| crystal | space group | system | theory | result | lab value |
|---|---|---|---|---|---|
| HgCs2O2 | I4/mmm, no. 139 | - | GGA-PBEsol | polycrystalline shear modulus in the Voigt-Reuss-Hill approximation 9.39 GPa; Young's modulus (Voigt–Reuss–Hill average) 24.98 GPa; C11 29.42 GPa; C12 16.17 GPa; C13 21.57 GPa | - |
| rutile-type MgH2 | - | at 2.5 GPa | GGA-PBEsol | polycrystalline shear modulus in the Voigt-Reuss-Hill approximation 27.98 GPa; Young's modulus (Voigt–Reuss–Hill average) 72.69 GPa; C11 69.36 GPa; C12 58.05 GPa; C13 38.79 GPa | - |
| TaCu3Te4 | P-43m, no. 215 | - | PET-OMAD-S (machine-learned potential) | polycrystalline shear modulus in the Voigt-Reuss-Hill approximation 18.87 GPa; Young's modulus (Voigt–Reuss–Hill average) 47.53 GPa; C11 57.61 GPa; C12 20.64 GPa; C44 19.12 GPa; Poisson's ratio from the Hill-averaged bulk and shear moduli 0.260 | - |
| GaCaSiH | P3m1, no. 156 | - | GGA-PBEsol | polycrystalline shear modulus in the Voigt-Reuss-Hill approximation 45.00 GPa; Young's modulus (Voigt–Reuss–Hill average) 107.7 GPa; C11 163.3 GPa; C12 46.42 GPa; C13 24.44 GPa; C33 69.27 GPa | - |
| B1 CaTe | - | +1% biaxial strain in the (001) plane | GGA-PBEsol | polycrystalline shear modulus in the Voigt-Reuss-Hill approximation 24.64 GPa; Young's modulus (Voigt–Reuss–Hill average) 60.73 GPa; energy relative to the unstrained structure 1.909 meV per atom; average in-plane normal stress (+ tensile, − compressive) 0.977 GPa; Poisson's ratio from the Hill-averaged bulk and shear moduli 0.233 | - |
| LuBSe3 | R-3c, no. 167 | - | PET-OMAD-S (machine-learned potential) | polycrystalline shear modulus in the Voigt-Reuss-Hill approximation 21.77 GPa; Young's modulus (Voigt–Reuss–Hill average) 57.92 GPa; C11 100.1 GPa; C12 50.51 GPa; C13 42.56 GPa; C33 61.25 GPa | - |
| AgCaTeF | P4/nmm, no. 129 | - | DFT-LDA | polycrystalline shear modulus in the Voigt-Reuss-Hill approximation 29.53 GPa; Young's modulus (Voigt–Reuss–Hill average) 77.44 GPa; C11 116.2 GPa; C12 46.56 GPa; C13 52.67 GPa | - |
| AlN | - | +1.2% uniaxial strain along [1-100] | GGA-PBEsol | polycrystalline shear modulus in the Voigt-Reuss-Hill approximation 118.6 GPa; Young's modulus (Voigt–Reuss–Hill average) 296.3 GPa; energy relative to the unstrained structure 1.459 meV per atom; longitudinal stress in uniaxial tension (+) or compression (−) 3.787 GPa; Poisson's ratio from the Hill-averaged bulk and shear moduli 0.249 | unstrained AlN (P63mc): shear modulus = 130 GPa (polycrystal, ultrasonic), Young's modulus = 340 GPa, Poisson's ratio = 0.245 (ceramic, hot pressed, nearly 100% dense) |
| Pb3CaSe4 | Pm-3m, no. 221 | - | PET-OMAD-S (machine-learned potential) | polycrystalline shear modulus in the Voigt-Reuss-Hill approximation 23.74 GPa; Young's modulus (Voigt–Reuss–Hill average) 61.11 GPa; highest zone-center phonon frequency of the computed cell 141.4 cm⁻¹; energy of mixing ΔE_mix (reference states: CaSe and PbSe, both in space group Fm-3m) 6.998 meV per atom; Poisson's ratio from the Hill-averaged bulk and shear moduli 0.287; polycrystalline longitudinal sound velocity 3.301 km s⁻¹ | - |
| defect chalcopyrite Ga2ZnSe4 | - | - | PET-OMAD-S (machine-learned potential) | polycrystalline shear modulus in the Voigt-Reuss-Hill approximation 26.92 GPa; Young's modulus (Voigt–Reuss–Hill average) 66.20 GPa; C11 60.56 GPa; C12 27.44 GPa; C13 30.66 GPa; C33 69.91 GPa | - |
| half-Heusler PdLuSb | - | - | PET-OMAD-S (machine-learned potential) | polycrystalline shear modulus in the Voigt-Reuss-Hill approximation 40.64 GPa; Young's modulus (Voigt–Reuss–Hill average) 106.0 GPa; C11 146.5 GPa; C12 62.15 GPa; C44 39.64 GPa; Poisson's ratio from the Hill-averaged bulk and shear moduli 0.304 | - |
| HfPtSi | F-43m | +0.75% biaxial strain in the (111) plane | GGA-PBEsol | polycrystalline shear modulus in the Voigt-Reuss-Hill approximation 69.02 GPa; Young's modulus (Voigt–Reuss–Hill average) 182.1 GPa; energy relative to the unstrained structure 1.697 meV per atom; average in-plane normal stress (+ tensile, − compressive) 2.288 GPa; Poisson's ratio from the Hill-averaged bulk and shear moduli 0.319 | - |